First-principles data

compound & symmetry & experiment & functional & volume per atom [A^3/atom] \\
\hline
3R-MoS$_{2}$ & R3m & volume 17.73 Å³/atom (diffraction) & HSE06+D3 & 16.6 \\
orthorhombic Ag$_{3}$Au$_{5}$ & Cmmm & - & r2SCAN meta-GGA & 17.4 \\
cubic Cu$_{4}$InY & F$\bar{4}$3m & - & r2SCAN meta-GGA & 15.5 \\
N-Nb$_{2}$O$_{5}$ & C2/m & Nb2O5 (C2/c): volume 11.91 Å³/atom (diffraction) & r2SCAN meta-GGA & 14.1 \\
tetragonal Cu$_{2}$Si$_{2}$Y & P4/nmm & - & r2SCAN meta-GGA & 15.6 \\
cubic Ba$_{2}$BiO$_{6}$Sc & Fm$\bar{3}$m & - & r2SCANh & 14.6 \\
Mo & Im-3m & volume 15.58 Å³/atom (diffraction) & r2SCAN meta-GGA & 15.6 \\
orthorhombic InMnO$_{5}$Si & Pnnm & - & r2SCAN+U & 13.6 \\
cubic Hf$_{2}$Mn & Fd$\bar{3}$m & - & r2SCAN meta-GGA & 19.1 \\
orthorhombic BCuIr & Fdd2 & volume 11.74 Å³/atom (diffraction) & r2SCAN meta-GGA & 11.7 \\
kesterite-type Cu$_{2}$SiTe$_{4}$Zn & - & - & HSE06 hybrid DFT & 26.9 \\
orthorhombic Ga$_{6}$Mg$_{5}$ & Cmmm & - & r2SCAN meta-GGA & 19.7 \\
orthorhombic Li$_{2}$Se$_{3}$Si & Cmc2$_{1}$ & - & r2SCAN meta-GGA & 23.1 \\
orthorhombic Cu$_{3}$NbSe$_{2}$Te$_{2}$ & Cmm2 & - & HSE06 hybrid DFT & 25.4 \\
monoclinic BBiO$_{3}$ & P2$_{1}$/c & volume 13.07 Å³/atom (diffraction) & HSE06 hybrid DFT & 13.4 \\
orthorhombic Al$_{2}$CaZn$_{10}$ & Fmmm & - & r2SCAN meta-GGA & 15.7 \\